PET-OMat-S (machine-learned potential) run on InB3N2Sb2 in Pmm2 (remark: doubtful: it includes the strain energy of another functional's geometry) finished: formation enthalpy = 0.91 eV/atom
DFT-HSE06 run on Co2Mg3 in P-3m1, no. 164, at the lattice parameters of Co2In3 finished: DOS near EF (about ±0.2 eV) = 0.368 states/eV per atom, spin polarization ratio near the Fermi energy = -10.37 %, largest atomic spin magnetic moment = 1.818 μB
DFT-r2SCAN run on Sr2Ni3O8 in C2/m (remark: doubtful) finished: hole conductivity effective mass (directional harmonic mean) = 2.916 m_e
BLYP run on α-Sr2CrO4 in I4/mmm, no. 139, magnetic ordering: 120° spiral finished: total magnetic moment per atom = 0.00 μ_B/atom
DFT-PBEsol run on fcc Ag finished: average volume per atom = 16.7 Å³/atom [measured: volume = 16.87 Å³/atom (diffraction)]
DFT-PBEsol run on MgTi3Fe4 in R-3m, no. 166 finished: transverse wave speed cT in a polycrystalline solid = 3.588 km s⁻¹, ΘD (elastic) = 513.0 K
DFT-PBEsol run on MgZn5SeTe5 in P3m1 finished: electron band mass = 0.10 m_e
PET-MAD-S 1.6 (machine-learned potential) run on cubic TiAl3 (remark: without LO-TO splitting) finished: highest optical phonon frequency at Γ = 362 cm⁻¹
SevenNet-0 (machine-learned potential) run on Mn2NiMoO6 in R3, no. 146 (remark: doubtful: it relaxed to a cell whose proportions differ from the given one's by over 8%) finished: average volume per atom = 11.4 Å³/atom
DFT-PBEsol run on V2Ru in P-3m1 finished: elastic tensor component C33 = 387.8 GPa, elastic tensor component C44 = 140.3 GPa, Poisson's ratio (Voigt–Reuss–Hill average) = 0.305, polycrystalline P-wave velocity = 6.895 km s⁻¹, transverse wave speed cT in a polycrystalline solid = 3.650 km s⁻¹, ΘD (elastic) = 517.1 K
DFT-PBEsol run on TiGe in P4/mmm, no. 123 finished: DOS near EF (about ±0.2 eV) = 0.593 states/eV per atom, Fermi-surface average of vF = 4.273 10⁵ m/s
SevenNet-0 (machine-learned potential) run on La2NiSb in Pnma, no. 62 finished: compression modulus = 56 GPa
DFT-r2SCAN run on MnFe3Co3Pt in Pmm2, no. 25, biaxially strained by +1.6% in the (010) plane finished: DOS near EF (about ±0.2 eV) = 0.578 states/eV per atom, spin polarization ratio near the Fermi energy = -53.65 %, largest atomic spin magnetic moment = 3.462 μB, strain energy Es = 7.361 meV atom⁻¹, half-trace of the in-plane stress tensor (compression negative) = 5.521 GPa
PET-OMat-S (machine-learned potential) run on Y2Ru2O7 pyrochlore, uniaxially strained by -0.5% along [001] finished: strain energy Es = 0.202 meV atom⁻¹, uniaxial stress (tension positive) = -1.125 GPa
MS2 run on rock-salt HgO, under 4 GPa pressure finished: DOS near EF (about ±0.2 eV) = 0.377 states/eV per atom, Fermi-surface average of vF = 3.256 10⁵ m/s
r2SCAN-L run on ScAu2O4 in I41/a finished: DOS near EF (about ±0.4 eV) = 0.531 states/eV per atom
DFT-PBEsol run on Y2Co6Al3B in P-6m2, no. 187, uniaxially strained by -3% along [0001] finished: unit-cell parameter a = 5.230 Å, c-axis lattice parameter = 6.750 Å, density = 6.472 g/cm³, average distance from each atom to its closest neighbor = 2.300 Å, shortest B–neighbor distance in the first coordination shell = 2.082 Å, distance from B to its farthest first-shell neighbor = 2.082 Å
DFT-PBEsol run on CaCoSb2 in P4/nmm, no. 129, under 4 GPa pressure finished: volumetric strain = -6.163 %
DFT-r2SCAN run on Sr3GeO in Pnma, +1.5% biaxial strain in the (001) plane, other dimensions held finished: average distance from each atom to its closest neighbor = 2.715 Å, shortest O–neighbor distance in the first coordination shell = 2.587 Å, distance from O to its farthest first-shell neighbor = 2.608 Å
DFT-PBEsol run on Mg5SSeTe3 in R3m, no. 160, uniaxially strained by +1.2% along [1-100] finished: hole conductivity effective mass (directional harmonic mean) = 0.496 m_e, strain energy Es = 0.496 meV atom⁻¹, uniaxial stress (tension positive) = 0.462 GPa
rev-vdW-DF2 run on CdB2O4 in I4/m, no. 87, uniaxially strained by -3.6% along [001] finished: hole conductivity effective mass (directional harmonic mean) = 1.565 m_e
DFT (LDA) run on YHfPt2 in P4/mmm, no. 123 finished: average volume per atom = 18.8 Å³/atom
DFT-PBEsol run on SrAu2In2 in P4/nmm, no. 129 (remark: without LO-TO splitting) finished: highest optical phonon frequency at Γ = 166 cm⁻¹
DFT (LDA) run on Mn2FeCoNi2 in P3m1, on the lattice of Mn2FePtNi2 finished: total magnetic moment per atom = 2.11 μ_B/atom